Simulation summary

crystal, space group, system, lab value, method, remark, result
Li3PO4, I-42m, -, -, r2SCAN+D3(BJ), doubtful, hole mass (harmonic mean over directions) 8.179 m_e
Bi3AsS3Te3, "Pm, monoclinic", -, -, MS-B86bl, -, hole mass (harmonic mean over directions) 0.231 m_e
Ga2BiSbO8, "Immm, orthorhombic", -, -, r2SCAN, -, hole mass (harmonic mean over directions) 1.367 m_e
ScInN2, "R3m, rhombohedral", -, -, vdW-DF-cx, -, hole mass (harmonic mean over directions) 0.916 m_e; shear modulus (Hill average) 41.81 GPa; Young's modulus (Hill average) 113.6 GPa; elastic constant C11 218.1 GPa; elastic constant C12 110.1 GPa
Sn4CdPbS2Te4, "Cm, monoclinic", -, -, PBEsol, doubtful: the gap is so narrow that the bands may be inverted, hole mass (harmonic mean over directions) 0.139 m_e
Zn2SiGePAs3, P1, -, -, TASK, -, hole mass (harmonic mean over directions) 0.239 m_e
Cs2B2ZrO6, R-3m, -, -, r2SCAN, doubtful, hole mass (harmonic mean over directions) 1.765 m_e
BaCa2Ta2O8, "R3m, rhombohedral", -, -, HSE06, doubtful, hole mass (harmonic mean over directions) 2.620 m_e
Cd2Si2PSb2As, "C2, monoclinic", -, -, r2SCAN+SOC, -, hole mass (harmonic mean over directions) 0.131 m_e; energy of mixing from Cd2Si2PAs3 and Cd2Si2PSb3 in the C2 structure 24.16 meV/atom
NaInW2O8 (sodium indium tungstate), "P-3m1, trigonal", -, -, r2SCAN, -, hole mass (harmonic mean over directions) 2.700 m_e
MgSnPAs, I212121, -, -, LDA, -, hole mass (harmonic mean over directions) 0.197 m_e
GaAlB2N4, Amm2, -, -, rMGGAC, -, hole mass (harmonic mean over directions) 0.631 m_e
Pb3Bi2S6, R-3m, -, -, rVV10, -, hole mass (harmonic mean over directions) 0.437 m_e; shear modulus (Hill average) 25.42 GPa; Young's modulus (Hill average) 64.18 GPa; elastic constant C11 90.60 GPa; elastic constant C12 27.70 GPa
half-Heusler titanium cobalt antimonide, -, "+1.5% biaxial strain in the (001) plane, other dimensions held", "unstrained TiCoSb (half-Heusler C1b, F-43m): hole mass 1.9 m_e (single crystal, heavy holes, ARPES)", AM05, -, hole mass (harmonic mean over directions) 0.766 m_e
NaScTiPbO6, "R3, rhombohedral", -, -, SG4, doubtful, hole mass (harmonic mean over directions) 1.781 m_e
LaLuCu2O4, "P-3m1, trigonal", -, -, PBEsol, doubtful, hole mass (harmonic mean over directions) 2.461 m_e
Ba2PdPtH8, C2/m, -, -, BLYP, doubtful, hole mass (harmonic mean over directions) 1.666 m_e
Ca5Au2O8, "I4/mmm, tetragonal", -, -, AM05, -, hole mass (harmonic mean over directions) 1.556 m_e
LiCaYF6, "P3, trigonal", -, -, WC, doubtful, hole mass (harmonic mean over directions) 1.798 m_e
SrCaYAgSe4, "P2/m, monoclinic", -, -, PBEsol, -, hole mass (harmonic mean over directions) 0.502 m_e; shear modulus (Hill average) 26.50 GPa; Young's modulus (Hill average) 68.94 GPa; highest zone-centre vibration of the computed cell 230.1 cm⁻¹; energy of mixing from Ca2YAgSe4 and Sr2YAgSe4 in the P2/m structure -7.884 meV/atom; Poisson's ratio (Hill average) 0.301
BaSr2CaSe4, "P2/m, monoclinic", -, -, PBEsol, -, hole mass (harmonic mean over directions) 0.464 m_e; shear modulus (Hill average) 27.80 GPa; Young's modulus (Hill average) 69.22 GPa; Poisson's ratio (Hill average) 0.245; longitudinal speed of sound in a polycrystal 4.222 km/s
LiTl2AlCl6, Fm-3m, -, -, LDA, -, hole mass (harmonic mean over directions) 0.839 m_e
Ca3Nb2O8, C2/m, -, -, r2SCAN, doubtful, hole mass (harmonic mean over directions) 2.479 m_e
K2MnCl4Br2, I4/mmm, -, -, EV93, doubtful, hole mass (harmonic mean over directions) 1.536 m_e